Calculated properties

1. MgPd2Zn (space group Fm-3m): PBEsol mass density 8.675 g/cm³, average nearest-neighbour interatomic distance 2.659 Å, unit-cell parameter a 6.141 Å, mean Pd-site bond distance (CN = 8) 2.659 Å
2. InAl$_{3}$Sb$_{3}$As (space group P3m1, trigonal): r2SCAN mass density 4.537 g/cm³, average nearest-neighbour interatomic distance 2.620 Å, unit-cell parameter a 4.333 Å, c-axis lattice parameter 14.31 Å, mean Sb-site bond distance (CN = 4) 2.700 Å
3. defect chalcopyrite ZnGa$_{2}$Te$_{4}$ (space group I$\bar{4}$, tetragonal): r2SCAN mass density 5.512 g/cm³, average nearest-neighbour interatomic distance 2.643 Å, unit-cell parameter a 6.018 Å, c-axis lattice parameter 11.90 Å, mean Zn-site bond distance (CN = 4) 2.662 Å [measured: density 5.67 g/cm³ (defect chalcopyrite, structure type marked uncertain), a = 5.93, c = 11.8 Å]
4. TiHgSe$_{2}$ (space group R3m, rhombohedral): PBEsol mass density 7.422 g/cm³, average nearest-neighbour interatomic distance 2.754 Å, unit-cell parameter a 3.442 Å, c-axis lattice parameter 26.59 Å, mean Ti-site bond distance (CN = 6) 2.531 Å
5. Mg$_{2}$Zn$_{3}$SeTe$_{4}$ (space group R3m, rhombohedral): r2SCAN mass density 4.760 g/cm³, average nearest-neighbour interatomic distance 2.633 Å, unit-cell parameter a 4.346 Å, c-axis lattice parameter 53.36 Å, mean Mg-site bond distance (CN = 4) 2.681 Å
6. MnCoP4 (space group P2/m): r2SCAN mass density 5.109 g/cm³, average nearest-neighbour interatomic distance 2.245 Å, unit-cell parameter a 4.971 Å, b 2.733 Å, c-axis lattice parameter 5.689 Å, lattice parameter β (conventional cell) 90.18 deg
7. Pb$_{6}$SnSe$_{7}$ (space group R$\bar{3}$m, rhombohedral): HSE06 mass density 7.811 g/cm³, average nearest-neighbour interatomic distance 3.070 Å, unit-cell parameter a 4.348 Å, c-axis lattice parameter 74.58 Å, mean Se-site bond distance (CN = 6) 3.075 Å
8. ZrSi$_{3}$CGe$_{3}$ (space group R3m, rhombohedral): r2SCAN mass density 4.232 g/cm³, average nearest-neighbour interatomic distance 2.238 Å, unit-cell parameter a 3.838 Å, c-axis lattice parameter 37.41 Å, mean Zr-site bond distance (CN = 3) 2.257 Å
9. KLiTa2O6 (space group Fm-3m): r2SCAN mass density 6.732 g/cm³, average nearest-neighbour interatomic distance 2.145 Å, unit-cell parameter a 7.922 Å, mean K–neighbor distance (12 nearest neighbors) 2.801 Å, mean Li–neighbor distance (12 nearest neighbors) 2.801 Å
10. Ta$_{3}$NbCo$_{4}$Ge$_{4}$ (space group P$\bar{4}$3m, cubic), +0.5% uniaxial strain along [110]: HSE06 mass density 10.71 g/cm³, average nearest-neighbour interatomic distance 2.441 Å, minimum first-shell distance around Ta 2.442 Å, longest Ta bond length in the first coordination shell 2.451 Å, mean ε$_{trans}$ -0.130 %
11. ordered Ga$_{0.75}$Al$_{0.25}$Sb (space group Pmm2, orthorhombic): r2SCAN mass density 5.177 g/cm³, average nearest-neighbour interatomic distance 2.657 Å, unit-cell parameter a 4.347 Å, b 8.699 Å, c-axis lattice parameter 6.134 Å, mean Sb-site bond distance (CN = 4) 2.661 Å
12. ordered Hg$_{0.25}$Zn$_{0.75}$Te (space group P3m1, trigonal): r2SCAN mass density 6.228 g/cm³, average nearest-neighbour interatomic distance 2.672 Å, unit-cell parameter a 4.387 Å, c-axis lattice parameter 14.51 Å, mean Te-site bond distance (CN = 4) 2.700 Å
13. SrRh$_{2}$B$_{2}$ (space group Fddd, orthorhombic): r2SCAN mass density 6.938 g/cm³, average nearest-neighbour interatomic distance 2.297 Å, unit-cell parameter a 6.032 Å, b 9.398 Å, c-axis lattice parameter 10.64 Å, mean Sr-site bond distance (CN = 18) 3.221 Å [measured: a = 5.989 Å (axes reordered to a<b<c, on the paper's own axes)]
14. BaSrAsI (space group R3m, rhombohedral): HSE06 mass density 4.519 g/cm³, average nearest-neighbour interatomic distance 3.265 Å, unit-cell parameter a 4.725 Å, c-axis lattice parameter 24.33 Å, mean As-site bond distance (CN = 6) 3.174 Å
15. CaLi (space group Pm-3m): r2SCAN mass density 1.216 g/cm³, average nearest-neighbour interatomic distance 3.468 Å, unit-cell parameter a 4.005 Å, mean Ca-site bond distance (CN = 8) 3.468 Å
16. MnSnNi$_{10}$ (space group C2/m, monoclinic): r2SCAN mass density 9.190 g/cm³, average nearest-neighbour interatomic distance 2.474 Å, unit-cell parameter a 7.189 Å, b 7.149 Å, c-axis lattice parameter 5.642 Å, lattice parameter β (conventional cell) 108.6 deg
17. Hf2SnS4Se2 (space group Cm): r2SCAN+D3(BJ) mass density 5.915 g/cm³, average nearest-neighbour interatomic distance 2.567 Å, unit-cell parameter a 19.20 Å, b 3.684 Å, c-axis lattice parameter 6.047 Å, lattice parameter β (conventional cell) 90.90 deg
18. ordered Mg$_{0.75}$Cd$_{0.25}$O (space group Pmm2, orthorhombic): r2SCAN mass density 4.231 g/cm³, average nearest-neighbour interatomic distance 2.030 Å, unit-cell parameter a 3.549 Å, b 4.379 Å, c-axis lattice parameter 6.296 Å, mean Cd-site bond distance (CN = 5) 2.195 Å
19. YCu5 (space group F-43m): r2SCAN mass density 7.952 g/cm³, average nearest-neighbour interatomic distance 2.590 Å, unit-cell parameter a 6.977 Å, mean Y-site bond distance (CN = 16) 2.927 Å
20. PtZn$_{3}$ (space group I4/mmm, tetragonal): r2SCAN mass density 11.66 g/cm³, average nearest-neighbour interatomic distance 2.646 Å, unit-cell parameter a 3.742 Å, c-axis lattice parameter 7.958 Å, mean Pt-site bond distance (CN = 12) 2.703 Å
21. YSc2In3S6 (space group C2/m): r2SCAN mass density 4.183 g/cm³, average nearest-neighbour interatomic distance 2.744 Å, unit-cell parameter a 6.642 Å, b 11.49 Å, c-axis lattice parameter 7.766 Å, lattice parameter β (conventional cell) 106.5 deg
22. SrBiBO4 (space group C2/m): r2SCAN mass density 6.194 g/cm³, average nearest-neighbour interatomic distance 1.734 Å, b 5.114 Å, c-axis lattice parameter 6.363 Å, lattice parameter β (conventional cell) 107.3 deg, mean Sr-site bond distance (CN = 9) 2.728 Å
23. Cd$_{3}$Mg$_{3}$S$_{2}$Se$_{4}$ (space group P3m1, trigonal): r2SCAN mass density 4.145 g/cm³, average nearest-neighbour interatomic distance 2.557 Å, unit-cell parameter a 4.216 Å, c-axis lattice parameter 20.57 Å, mean Mg-site bond distance (CN = 4) 2.560 Å
24. ordered Cs$_{0.75}$Rb$_{0.25}$Te (space group Pm, monoclinic): r2SCAN mass density 4.617 g/cm³, average nearest-neighbour interatomic distance 3.297 Å, unit-cell parameter a 6.162 Å, b 5.019 Å, c-axis lattice parameter 11.57 Å, lattice parameter β (conventional cell) 90.91 deg